The (010) surface plane of BiVO4 (space group Pbcn) was studied in r2SCAN+rVV10, where its VBM depth below vacuum equals 7.7 eV.
PbCd11(CN2)12 (space group C2/m) was studied in B3LYP, where its net magnetization equals 0.0 μB/atom.
In3AsSe6 (space group P-1) was studied in HSE06+D3, where its average volume per atom equals 24 Å^3/atom.
Within r²SCAN, MgCuZn (space group Imma) is found to have a formation energy from the elements of -0.2 eV/atom.
VFe4Co (space group P4/mmm) was studied in r²SCAN, where its shear modulus equals 95 GPa and its Young's modulus E equals 240 GPa.
Within r2SCAN+rVV10, SbTe2Se6 (space group C2/m) is found to have an average volume per atom of 27 Å^3/atom.
K2SnBr6 (space group P21/c) was studied in r2SCAN+rVV10, where its bulk modulus B equals 16 GPa. In the lab, K2SnBr6 (phase not stated) shows a bulk modulus of 12.5 GPa.
The (101) surface plane of Pd6Si (space group Cmcm) was studied in r²SCAN, where its surface energy σ equals 1.6 J/m².
Within r²SCAN, FeCo3Al2 (space group P4/mmm) is found to have a shear modulus of 125 GPa and a Young's modulus E of 307 GPa.
Within r²SCAN, Y2Ti2Co15 (space group R-3m) is found to have a shear modulus of 67 GPa and a Young's modulus E of 176 GPa.
X2 phase Y2SiO5 was studied in evGW0 from r2SCAN, where its evGW0 direct band gap equals 7.60 eV. Experimentally, it has an optical gap of 6.69 eV (8 K).
Within r²SCAN, CaNi4Ga8 (space group I4/mmm) is found to have a crystallographic density Dx of 7.48 g/cm^3, a formation energy with respect to competing phases of 74 meV/atom, a cohesion energy of 3.72 eV/atom and an electronic DOS g(EF) of 0.31 per eV per atom.
Within r²SCAN, the (10-10) surface plane of Ti3GeN2 (space group P6_3/mmc) is found to have a r2SCAN-calculated oxygen adsorption energy ΔE_O of -1.073 eV.
Within r²SCAN, Sc3Mg3In2 (space group P4/mmm) is found to have a crystallographic density Dx of 4.06 g/cm^3, a formation energy with respect to competing phases of 43 meV/atom, a cohesion energy of 3.04 eV/atom and an electronic DOS g(EF) of 0.57 per eV per atom.
Ba24Sn7RuO40 (space group C2) was studied in r²SCAN, where its shear modulus equals 29 GPa and its Young's modulus E equals 71 GPa.
CuIn3Sb2Te2 (space group P-4m2) was studied in r2SCAN+rVV10, where its particle elongation (Gibbs–Wulff construction) equals 1, its flatness of the Wulff construction equals 1.43, its fractional area of the dominant set of symmetry-equivalent faces on the Wulff polyhedron equals 40 %, its mean surface energy of the equilibrium morphology equals 0.493 J/m², its formation energy of a 5 nm nanoparticle equals -0.128 eV/atom and its sphericity of the Wulff shape equals 0.92.
Within the study of a defect (r2SCAN, against HSE06's band edges), V on W's site in YWN3 (space group C2/c) is found to have a defect formation energy at mid-gap under the most favorable growth conditions of 1.45 eV.
BaSrZrSnO6 (space group F-43m) was studied in r²SCAN, where its crystallographic density Dx equals 6.24 g/cm^3, its formation energy with respect to competing phases equals 20 meV/atom and its cohesion energy equals 6.02 eV/atom.
Ba4Pt3O9 (space group P1) was studied in HSE, where its Nv*K* (electrons, HSE06) equals 1, its minimum eigenvalue of the electron effective mass tensor at the HSE06 level equals 2.61 m₀, its largest principal electron effective mass (HSE06) equals 10.34 m₀, its minimum vertical separation between the two lowest conduction bands near the CBM (HSE06) equals 0.02 eV, its assured electron complexity factor (HSE06) equals 1 and its assured electron density-of-states effective mass (HSE06) equals 3.70 m₀.
Within r²SCAN, Ba2CaSeO6 (space group Fm-3m) is found to have a crystallographic density Dx of 5.90 g/cm^3, a formation energy with respect to competing phases of -64 meV/atom and a cohesion energy of 4.94 eV/atom.
Within r²SCAN, zincospiroffite (Zn2Te3O8) is found to have a bulk modulus B of 47 GPa.
alpha-BiNbO4 was studied in DD-RSH-CAM with spin-orbit coupling, where its theoretical energy by which the lowest direct gap exceeds the band gap with the DD-RSH-CAM functional equals 0.04 eV.
Within r²SCAN, TiPt2Cu (space group Pmmn) is found to have a net magnetization of 0.0 μB/atom.
RaTiO3 (space group R3m) was studied in r2SCAN+rVV10, where its interband spacing to the next-higher band at the electron band edge equals 0.13 eV, its minimum energy spacing between the highest and second-highest valence bands near the band edge equals 0.03 eV, its mh* along the lightest direction equals 2.48 m₀, its mh* along the heaviest direction equals 2.72 m₀, its splitting between the spin-up and spin-down valence band maxima equals 0.00 eV and its energy separation between the highest and second-highest valence bands at the VBM k-point equals 0.03 eV.
K2MgSnTe4 (space group I-42m) was studied in r2SCAN+rVV10, where its net magnetization equals 0.0 μB/atom.
Cr3GaN (space group P-4m2) was studied in r²SCAN, where its formation energy from the elements equals -0.4 eV/atom.
The (110) surface plane of chalcopyrite ZnSiAs2 (sites: 1) was studied in the study of adsorption in the RPA (on RPBE's orbitals and r2SCAN+rVV10's structures), where its oxygen adsorption energy in the random phase approximation equals 0.08 eV, its sulfur adsorption energy in the random phase approximation equals -0.30 eV and its E_ads(O) − E_ads(S) (RPA) equals 0.38 eV.
MgCd7Be8O16 (space group I-4) was studied in r2SCANh, where its net magnetization equals 0.0 μB/atom.
Within the study of adsorption in HSE06 (starting from r2SCAN+rVV10's structures), the (010) surface of AgCdGaTe3 (space group Cm) is found to have a HSE06 adsorption energy of O of 1.77 eV, a HSE06 adsorption energy of S of 0.56 eV and a ΔΔE_ads(O − S) from HSE06 hybrid DFT of 1.22 eV.
Li3V5O10 (space group P1) was studied in r2SCAN+U, where its average volume per atom equals 10 Å^3/atom.
Within r²SCAN, Ba2Ti3O8 (space group C2/m) is found to have an average volume per atom of 14 Å^3/atom.
Interstitial Cl in P4S5 (space group P21) was studied in the study of a defect in DD-RSH-CAM (with r2SCAN+rVV10's lattice and size correction), where its donor ionisation energy EC − ED calculated with DD-RSH-CAM equals 2.00 eV, its defect acceptor ionization energy EA − EV from DD-RSH-CAM equals 2.03 eV and its distance of the deepest charge transition level from the closer band edge, calculated with DD-RSH-CAM equals 1.97 eV.